Calculated properties

* body-centered cubic elemental potassium, +1% biaxial strain in the (001) plane: GGA-PBEsol density of states within about 0.2 eV of the Fermi level 0.742 states/eV per atom, mean Fermi velocity 8.278 10⁵ m/s, Drude plasma energy (mean over directions) 4.220 eV, Drude plasma energy (in the basal plane) 4.221 eV, Drude plasma energy (along c) 4.218 eV, resistivity times mean free path, ρλ (mean over directions) 21.85 10⁻¹⁶ Ω m²; vs observed: unstrained K (Im-3m): plasma energy 3.9 eV, plasma energy 3.94 eV (from optical plasma edge, core polarisation neglected)
* Sr<sub>6</sub>AlFeO<sub>2</sub> (strontium aluminum iron oxide) (Fm-3m, cubic), -1.5% uniaxial strain along [111], other dimensions held: GGA-PBEsol density of states within about 0.2 eV of the Fermi level 1.097 states/eV per atom, spin polarisation near the Fermi level -60.51 %, largest spin moment on one atom 2.743 μB, energy relative to the unstrained cell 1.453 meV/atom, uniaxial stress, positive in tension -1.271 GPa
* ordered NbAs<sub>0.25</sub>P<sub>0.75</sub> (C2, monoclinic), -0.75% biaxial strain in the (001) plane: HSE12s density of states within about 0.2 eV of the Fermi level 0.081 states/eV per atom, energy relative to the unstrained cell 2.655 meV/atom, mean in-plane stress, positive in tension -3.653 GPa
* Mo-Pt-Ni compound MoPtNi<sub>2</sub> (I-4m2, tetragonal): HSE12s density of states within about 0.2 eV of the Fermi level 0.584 states/eV per atom, mean Fermi velocity 4.018 10⁵ m/s
* dimanganese nitride (Mn<sub>2</sub>N) (P6<sub>3</sub>/mmc, hexagonal), +1.2% biaxial strain in the (0001) plane: TPSS density of states within about 0.2 eV of the Fermi level 0.867 states/eV per atom, energy relative to the unstrained cell 4.567 meV/atom, mean in-plane stress, positive in tension 7.065 GPa
* Mg-Au-Ag compound Mg<sub>2</sub>AuAg (Fm-3m, cubic), started as Fm-3m: WC density of states within about 0.2 eV of the Fermi level 0.272 states/eV per atom, mean Fermi velocity 12.69 10⁵ m/s
* In-Sn-Bi compound In<sub>2</sub>SnBi<sub>2</sub> (C2/m, monoclinic), -0.5% biaxial strain in the (100) plane: HSE06 hybrid DFT (remark: doubtful) density of states within about 0.2 eV of the Fermi level 0.402 states/eV per atom
* Ta-Mo compound Ta<sub>7</sub>Mo (Cmmm, orthorhombic), -2.4% biaxial strain in the (010) plane, other dimensions held: HSE06 hybrid DFT density of states within about 0.2 eV of the Fermi level 0.929 states/eV per atom, energy relative to the unstrained cell 31.23 meV/atom, mean in-plane stress, positive in tension -12.89 GPa
* LaRuCuB<sub>2</sub> (lanthanum ruthenium copper boride) (I-4m2, tetragonal): r2SCAN meta-GGA density of states within about 0.2 eV of the Fermi level 0.428 states/eV per atom, Drude plasma energy (mean over directions) 4.060 eV, Drude plasma energy (in the basal plane) 3.648 eV, Drude plasma energy (along c) 4.779 eV, resistivity times mean free path, ρλ (mean over directions) 15.04 10⁻¹⁶ Ω m², resistivity times mean free path, ρλ (in the basal plane) 19.10 10⁻¹⁶ Ω m²
* CaCuB (calcium copper boride) (P-6m2, hexagonal): r2SCAN meta-GGA density of states within about 0.2 eV of the Fermi level 0.687 states/eV per atom, Drude plasma energy (mean over directions) 6.420 eV, Drude plasma energy (in the basal plane) 7.568 eV, Drude plasma energy (along c) 3.016 eV, resistivity times mean free path, ρλ (mean over directions) 8.186 10⁻¹⁶ Ω m², resistivity times mean free path, ρλ (in the basal plane) 6.333 10⁻¹⁶ Ω m²
* Mg-Zr-Pt-Ag compound MgZrPtAg (F-43m, cubic): HISS+SOC density of states within about 0.2 eV of the Fermi level 0.506 states/eV per atom, mean Fermi velocity 5.101 10⁵ m/s
* Sc-Ti-Rh compound ScTiRh (P4/nmm, tetragonal): r2SCAN+SOC density of states within about 0.2 eV of the Fermi level 0.748 states/eV per atom
* Ni<sub>2</sub>AlSi (nickel aluminum silicide) (Fm-3m, cubic): TM density of states within about 0.2 eV of the Fermi level 0.290 states/eV per atom, mean Fermi velocity 8.034 10⁵ m/s
* MoV<sub>2</sub>S<sub>6</sub> (molybdenum vanadium sulfide) (R-3, rhombohedral), +1.6% uniaxial strain along [11-20]: optB88-vdW density of states within about 0.2 eV of the Fermi level 0.673 states/eV per atom
* FeTaF<sub>6</sub> (iron tantalum fluoride) (Fm-3m, cubic), +1% uniaxial strain along [001]: GGA-PBEsol density of states within about 0.2 eV of the Fermi level 0.603 states/eV per atom, spin polarisation near the Fermi level -100 %, largest spin moment on one atom 3.277 μB, energy relative to the unstrained cell 0.634 meV/atom, uniaxial stress, positive in tension 1.198 GPa
* Si2CGe (Fmm2): r2SCAN meta-GGA density of states within about 0.2 eV of the Fermi level 0.036 states/eV per atom
* Ca3Mg (Pm-3m): PBEsol+D3(BJ) density of states within about 0.2 eV of the Fermi level 1.227 states/eV per atom
* TiNiPd2 (P4/mmm), at 9 GPa: optB86b-vdW density of states within about 0.2 eV of the Fermi level 0.496 states/eV per atom, mean Fermi velocity 2.139 10⁵ m/s
* Ti-Al compound TiAl<sub>2</sub> (P2/m, monoclinic): GGA-PBEsol density of states within about 0.2 eV of the Fermi level 0.571 states/eV per atom, Drude plasma energy (mean over directions) 3.796 eV, resistivity times mean free path, ρλ (mean over directions) 14.76 10⁻¹⁶ Ω m²
* Cu-Zn compound Cu<sub>2</sub>Zn<sub>3</sub> (P-3m1, trigonal): optB88-vdW density of states within about 0.2 eV of the Fermi level 0.341 states/eV per atom
* Ca-Zn-Ga compound CaZnGa<sub>3</sub> (I-4m2, tetragonal): BEEF-vdW density of states within about 0.2 eV of the Fermi level 0.232 states/eV per atom
* Ca-Mg-Pt compound CaMg<sub>2</sub>Pt<sub>2</sub> (I4/mmm, tetragonal), on the lattice of CaMg2Au2: HSE06 hybrid DFT density of states within about 0.2 eV of the Fermi level 0.306 states/eV per atom
* YScAu<sub>2</sub>Ge<sub>2</sub> (yttrium scandium gold germanide) (P3m1, trigonal), +1.6% biaxial strain in the (0001) plane, other dimensions held: MS-B86bl (remark: doubtful: the average over energy may be far from the value at the Fermi level itself, and can even change the other way) density of states within about 0.2 eV of the Fermi level 0.236 states/eV per atom
* MnP-type NiSi (Pnma), -1% uniaxial strain along [100]: r2SCAN meta-GGA density of states within about 0.2 eV of the Fermi level 0.230 states/eV per atom, energy relative to the unstrained cell 0.715 meV/atom, uniaxial stress, positive in tension -1.737 GPa
* GeSiC (P3m1), at 1.5 GPa: HSE12s+SOC density of states within about 0.2 eV of the Fermi level 0.153 states/eV per atom
* Ti<sub>3</sub>PtN (titanium platinum nitride) (Pm-3m, cubic), on the lattice of Cr3PtN: OFR2 density of states within about 0.2 eV of the Fermi level 0.590 states/eV per atom
* nickel disilicide (NiSi<sub>2</sub>) (Fm-3m, cubic): r2SCAN+rVV10 density of states within about 0.2 eV of the Fermi level 0.274 states/eV per atom, mean Fermi velocity 6.595 10⁵ m/s, Drude plasma energy (mean over directions) 5.317 eV, resistivity times mean free path, ρλ (mean over directions) 13.91 10⁻¹⁶ Ω m²; vs observed: plasma energy 4.6 eV
* Sc<sub>3</sub>P<sub>2</sub>Se (Immm, orthorhombic), on the lattice of Sc3As2Se: r2SCAN meta-GGA density of states within about 0.2 eV of the Fermi level 0.320 states/eV per atom
* Hf-Pt-Cu-Zn compound HfPtCuZn (F-43m, cubic), on the lattice of TaPtCuZn: rSCAN density of states within about 0.2 eV of the Fermi level 0.499 states/eV per atom, mean Fermi velocity 5.142 10⁵ m/s
* Mo2IrNiCu2Al2 (P-4m2): GGA-PBEsol density of states within about 0.2 eV of the Fermi level 0.927 states/eV per atom, shear modulus (Hill average) 49.02 GPa, Young's modulus (Hill average) 136.5 GPa, elastic constant C11 290.2 GPa, elastic constant C12 134.2 GPa, elastic constant C13 206.1 GPa
* Mg-Ir-Sn compound MgIr<sub>2</sub>Sn<sub>2</sub> (P-3m1, trigonal), +0.75% biaxial strain in the (11-20) plane: HSE06 hybrid DFT density of states within about 0.2 eV of the Fermi level 0.316 states/eV per atom, energy relative to the unstrained cell 1.744 meV/atom, mean in-plane stress, positive in tension 1.908 GPa
* W-Mn-Fe-Al compound WMnFeAl (F-43m, cubic), +2% biaxial strain in the (001) plane, other dimensions held: r2SCAN meta-GGA density of states within about 0.2 eV of the Fermi level 0.144 states/eV per atom, energy relative to the unstrained cell 18.48 meV/atom, mean in-plane stress, positive in tension 11.51 GPa